Computed values

Within r²SCAN, Ba2 S3 Sr1 (P-3m1) is found to have a lattice parameter a of 4.449 Å, a lattice parameter c of 10.93 Å, a mass per unit volume of 4.063 g/cm³ and a mean distance to the closest neighbouring atom of 3.131 Å.
Cs2CuSnTeSe3 (Cm) was studied in optB88-vdW, where its net magnetization equals 0.00 μB per atom.
Ge1 O3 Ti1 (P4mm) (at the lattice parameters of GeZrO3) was studied in LAK, where its strong optical absorption onset E_onset at 10 μm⁻¹ equals 3.203 eV, its reflectance R at λ = 589 nm equals 18.02 %, its real part of the complex refractive index at 589 nm equals 2.475, its extinction coefficient κ (λ = 589 nm) equals 0.000, its real part of the complex refractive index at 193 nm equals 2.646 and its extinction coefficient κ (λ = 193 nm) equals 1.703.
Within SevenNet-0 (machine-learned potential), Au2 Sc3 Zn4 (C2/m) is found to have a bulk modulus B0 of 93 GPa.
Fr8 Te8 Ti1 Zr1 (Amm2) was studied in PBEsol, where its formation energy per atom equals -0.95 eV per atom.
Ag1 Cu2 Ga1 Te4 (I-42m) (under biaxial strain of -1% in the (001) plane) was studied in AM05, where its density of electronic states g(E) within roughly 0.2 eV on either side of the Fermi level equals 0.630 states/eV per atom.
Within r²SCAN, KAlSiO4 (I-4) (-0.5% biaxial strain in the (001) plane) is found to have an atomic volume of 15.3 A^3/atom. As measured, unstrained KAlSiO4 (P63) has a volume of 14.32 Å³/atom (diffraction).
Within rVV10, C26H16 (P-1) (at p = 0.5 GPa) is found to have a lowest optical phonon frequency at Γ (imaginary shown as negative) of 51.60 1/cm.
NaMgYI6 (P312) was studied in AM05, where its average electron effective mass equals 0.78 m_e.
As1 B7 N3 P3 (Imm2) (at p = 8 GPa) was studied in PET-OMat-S (machine-learned potential), where its atomic volume equals 9.0 A^3/atom.
1T-tin diselenide (P-3m1) was studied in r2SCAN+D3(BJ), where its calculated lowest direct bandgap equals 1.472 eV. As measured, it has a smallest direct gap of 1.62 eV (CdI2 type (C6), direct transition, optical absorption).
Bi2 Co1 Hf3 Zr3 (P-62m) (under biaxial strain of -1% in the (0001) plane) was studied in r²SCAN, where its lattice parameter a equals 7.765 Å, its lattice parameter c equals 3.683 Å, its mass per unit volume equals 11.11 g/cm³, its mean distance to the closest neighbouring atom equals 2.819 Å, its minimum distance from Bi to its nearest neighbors equals 3.017 Å and its maximum distance from Bi to its first-shell neighbors equals 3.063 Å.
Within rVV10, urea phase IV (CH4N2O) (at p = 0.5 GPa) is found to have a lowest optical phonon frequency at Γ (imaginary shown as negative) of 98.69 1/cm.
Cu6 In1 Pt1 (P-6m2) was studied in PBEsol, where its density of electronic states g(E) within roughly 0.2 eV on either side of the Fermi level equals 0.341 states/eV per atom.
Within DD-r2SCANH, Ag1 F6 Rb2 Y1 (Fm-3m) is found to have a calculated lowest direct bandgap of 7.918 eV and a median of the optical transition energies of 19.32 eV.
Bi2 Cs1 Fe2 (I4/mmm) was studied in PET-OMat-S (machine-learned potential), where its isotropic shear modulus μ (Hill approximation) equals 20.06 GPa, its VRH-averaged elastic modulus E equals 51.13 GPa, its elastic stiffness c11 equals 58.34 GPa, its elastic stiffness c12 equals 31.86 GPa, its elastic stiffness c13 equals 27.98 GPa and its elastic stiffness c33 equals 49.44 GPa.
Nb2Ni (Cmmm) (Cmmm order) was studied in HSE06, where its calculated E_gap equals 0.00 eV.
Within HSE06, Hf1 S3 Se5 Sn3 (P3m1) (under biaxial strain of +1% in the (0001) plane) is found to have a strong optical absorption onset E_onset at 10 μm⁻¹ of 2.332 eV, a reflectance R at λ = 589 nm of 30.98 %, a real part of the complex refractive index at 589 nm of 3.503, an extinction coefficient κ (λ = 589 nm) of 0.155, a real part of the complex refractive index at 193 nm of 2.434 and an extinction coefficient κ (λ = 193 nm) of 2.284.
Within MACE-MPA-0 (machine-learned potential), PdPb4 (Ccce) (remark: without LO-TO splitting) is found to have a highest-frequency Γ mode without LO–TO splitting of 111 1/cm.
C16H30Si2 (P-1) (at 0.5 GPa) was studied in r2SCAN+D3(BJ) (remark: without LO-TO splitting), where its highest-frequency Γ mode without LO–TO splitting equals 3138 1/cm.
Within PET-MAD-S 1.6 (machine-learned potential), As3 Sn1 V12 (Fm-3) is found to have an atomic volume of 13.5 A^3/atom.
La3CuPbS7 (P63) was studied in LDA, where its average electron effective mass equals 0.66 m_e.
Cd2 La5 Sn1 (I4/mcm) (under biaxial strain of -3.6% in the (001) plane) was studied in HSE06, where its density of electronic states g(E) within roughly 0.4 eV on either side of the Fermi level equals 1.085 states/eV per atom, its E(ε) − E(0) equals 13.08 meV/atom and its mean in-plane stress σ∥ (positive = tensile) equals -1.006 GPa.
Within LAK, Sn5 Sr1 Te6 (C2/m) (remark: doubtful: it includes the strain energy of another functional's geometry) is found to have a formation energy per atom of -0.39 eV per atom.
Within OFR2, Hf2 Rh1 V3 (R-3m) (under biaxial strain of +1% in the (0001) plane) is found to have a density of electronic states g(E) within roughly 0.2 eV on either side of the Fermi level of 0.586 states/eV per atom.
Within r²SCAN, In5GaAs2Sb4 (Cm) (+0.5% biaxial strain in the (010) plane) is found to have a lattice parameter a of 19.56 Å, a b of 4.476 Å, a lattice parameter c of 9.028 Å, a mass per unit volume of 5.530 g/cm³, a mean distance to the closest neighbouring atom of 2.682 Å and a minimum distance from As to its nearest neighbors of 2.501 Å.
TaS2 (tantalum disulfide) (R-3m) (uniaxial [0001] strain of +2%, laterally clamped) was studied in LDA, where its density of electronic states g(E) within roughly 0.2 eV on either side of the Fermi level equals 0.539 states/eV per atom.
Within r²SCAN, Fe2 Ru1 S9 Sr3 (P-3m1) is found to have a net magnetization of 0.78 μB per atom.
Pd1 Pt5 S12 (C2/m) (uniaxial strain ε = -0.8% along [100]) was studied in HSE06+D3(BJ), where its average electron effective mass equals 0.35 m_e.
C2 Mo2 N3 Ti3 (R3m) (at p = 4 GPa) was studied in r²SCAN, where its density of electronic states g(E) within roughly 0.2 eV on either side of the Fermi level equals 0.417 states/eV per atom.
PbO (lead(II) oxide) (F-43m) was studied in HSE06, where its calculated E_gap equals 1.03 eV. Experiment gives PbO (P4/nmm) a band gap of 1.94 eV (300 K, optical absorption).
Within PET-OMat-S (machine-learned potential), K1 Sc1 Te4 (P4/nbm) (remark: without LO-TO splitting) is found to have a highest-frequency Γ mode without LO–TO splitting of 193 1/cm.